La2ScAlO6 [P4/mmm] by MACE-MPA-0 (machine-learned potential) => ΔH_f -3.47 eV/atom
BaAlGeH [P3m1], -2.25% uniaxial strain along [0001], other dimensions held by PBEsol (remark: doubtful) => low-frequency dielectric constant 20.5
body-centered cubic Au by PBE+D3(BJ)+SOC (remark: doubtful) => density of electronic states g(E) within roughly 0.2 eV on either side of the Fermi level 0.291 states/eV per atom
KEuPd5Cu5 [Cmm2] by PET-OMat-S (machine-learned potential) (remark: without LO-TO splitting) => ω_max(Γ) 272 cm⁻¹
ordered Sn0.5Ge0.5O2 [P21/c], -1.6% biaxial strain in the (001) plane by HSE06@PBE => computed E_g (direct) 2.933 eV
BaZrO3 [I4/mcm], -1% uniaxial strain along [001] by rigid-ion Morse (force field) (remark: doubtful: the result may have an error that comes from the set-up or the analysis; without LO-TO splitting) => ω_max(Γ) 869 cm⁻¹ [measured: unstrained BaZrO3 (cubic perovskite, Pm-3m): highest zone-centre phonon = 520 cm⁻¹ (ceramic, IR spectroscopy)]
B2 ScCd [Pm-3m] by PET-OMat-S (machine-learned potential) => V/N 22.3 A^3/atom
Ga2PAs [F-43m] by PBE => V/N 22.4 A^3/atom